Computed values

BiGeInS [#156] was studied in HSE06+D3(BJ), where its ΔE_f equals -0.22 eV per atom.
LaNbO₄ [#36] was studied in rMS-RPBEl, where its volume equals 14.1 Å^3/atom. Experiment gives LaNbO4 (C2/c) a volume of 13.85 Å³/atom (diffraction).
fcc Ag ([111] axis strained uniaxially by +1.6%) was studied in v2-sregTM, where its density of states within about 0.2 eV of the Fermi energy equals 0.270 states/eV per atom, its average Fermi velocity equals 13.98 10⁵ m/s, its isotropically averaged Drude plasma energy equals 9.027 eV, its basal-plane Drude plasma energy ħω_p equals 9.049 eV, its bare c-axis plasma frequency ω_p,c equals 8.983 eV and its orientation-averaged ρλ product equals 8.610 10⁻¹⁶ Ω m². Measurements on unstrained Ag (Fm-3m) find a plasma energy of 9.1 eV (Drude model parameter), a plasma energy of 9.2 eV (Drude plasma energy) and a plasma energy of 9.2 eV (optical constants).
Within DFT (r2SCAN), CaB2SiO6 [R-3] (+2% biaxial strain in the (11-20) plane) (remark: without LO-TO splitting) is found to have a top zone-centre optical mode of 1254 cm⁻¹.